Calculated properties

| Compound | Space group | Case | Method | Remark | Result | measured |
|---|---|---|---|---|---|---|
| ordered Ba$_{0.5}$Ca$_{0.5}$Si$_2$ | P-3m1 | - | PET-OMat-S (machine-learned potential) | - | heat of formation -0.34 eV atom⁻¹ | - |
| FePdNi$_6$ | P4/mmm | +3% equibiaxial strain in (001) | DFT (PBEsol) | - | lattice constant a 3.648 Å; cell length c 6.788 Å; density 9.457 g/cm^3; mean nearest-neighbor separation 2.466 Å; shortest Ni–neighbor distance in the first coordination shell 2.439 Å; maximum first-shell bond length around nickel 2.579 Å | - |
| δ-MoN | P6$_3$mc | -0.5% equibiaxial strain in (0001) | DFT (PBE) | - | V/N 10.1 Å3/atom | unstrained MoN (P63mc): volume 10.01 Å³/atom (diffraction) |
| ordered Ta$_{0.4}$Nb$_{0.6}$N | P-6m2 | - | PET-OMat-S (machine-learned potential) | - | bulk elastic modulus 329 GPa | - |
| NaCu$_3$Ru$_2$S$_6$ | C2/m | - | WC | - | D(E) averaged from about 0.4 eV below to about 0.4 eV above E$_F$ 0.526 states/eV per atom | - |
| ZrSi3O8 | P3 | at 1.5 GPa | MACE-MPA-0 (machine-learned potential) | - | V/N 17.7 Å3/atom | - |
| TiNiAl$_2$ | I4/mmm | - | DFT (PBEsol) | - | D(E) averaged from about 0.2 eV below to about 0.2 eV above E$_F$ 1.042 states/eV per atom; average band velocity magnitude at E$_F$ 2.043 10⁵ m/s; largest atomic spin magnetic moment 0.015 μ_B | - |
| KLiMoCl6 | F-43m | - | WC | - | D(E) averaged from about 0.2 eV below to about 0.2 eV above E$_F$ 0.495 states/eV per atom; spin polarization P close to the Fermi level 100 %; largest atomic spin magnetic moment 1.277 μ_B | - |
| AlInGa₄P₄As₂ | Cm, monoclinic | - | DFT (PBEsol) | - | harmonic mean of the directional hole effective masses 0.198 m₀ | - |
| Li2ZrN2 | P-3m1 | +3% uniaxial strain along [11-20] | HSE06@PBE | - | calculated lowest direct band-gap energy E$_{dir}$ 3.760 eV | - |
| W$_2$TiReS$_8$ | P3m1 | +2% [11-20] uniaxial strain | PBE+D3(BJ) | - | mean transverse normal strain -0.463 % | - |
| La$_2$Pd$_3$IrSi$_4$ | P4mm | same cell size and shape as La$_2$Pd$_3$IrGe$_4$ | DFT (PBE) | - | mean nearest-neighbor separation 2.664 Å; average first-shell bond length around the Si site 2.539 Å | - |
| InGaScAlS$_6$ | Cm | - | DFT (PBE) | - | heat of formation -0.93 eV atom⁻¹ | - |
| NiSe | - | two-dimensional crystal | DFT-LDA | - | work function 5.20 eV | - |
| ordered In₀.₅Ga₀.₅AlO₃ | R3, rhombohedral | - | DFT (PBE) | - | CBM effective mass 0.28 m₀ | - |
| HfTiTa$_2$Si$_8$ | Pm | - | DFT (PBE) | - | D(E) averaged from about 0.4 eV below to about 0.4 eV above E$_F$ 0.420 states/eV per atom | - |
| rock-salt LiI | - | under 1 GPa pressure | PET-OMat-S (machine-learned potential) | without LO-TO splitting | highest Γ-point phonon frequency 150 cm^-1 | LiI (Fm-3m): highest zone-centre phonon 144 cm⁻¹ (film, far-infrared transmission) |
| ordered Ge$_{2.5}$Si$_{0.5}$N$_4$ | Pm | - | vdW-DF-C09 | - | V/N 12.3 Å3/atom | - |
| HfSiO$_4$ | I4$_1$md | - | PBE0@PBE | - | calculated E$_{gap}$ 6.04 eV | HfSiO4 (amorphous): band gap 6.0 eV |
| VMoO$_5$ | I4mm | - | DFT (r2SCAN) | - | V/N 16.4 Å3/atom | VMoO5 (P4/n): volume 13.30 Å³/atom (diffraction) |
| ordered V$_3$As$_{1.5}$P$_{0.5}$ | Cmc2$_1$ | - | DFT (PBE) | - | heat of formation -0.50 eV atom⁻¹ | - |
| ordered Ge$_{0.3}$Si$_{0.7}$ | Cm | - | DFT (r2SCAN) | - | V/N 20.9 Å3/atom | - |
| K$_3$TaNb$_2$O$_9$ | Cmmm | +0.8% equibiaxial strain in (001) | DFT (PBEsol) | - | E(ε) − E(0) 2.143 meV/atom; mean in-plane stress σ$_∥$ (positive = tensile) 3.663 GPa | - |
| Mg$_4$SnN$_4$ | P-43m | - | DFT (PBEsol) | doubtful | mean high-frequency relative permittivity 6.950; direction-averaged n(0) 2.636 | - |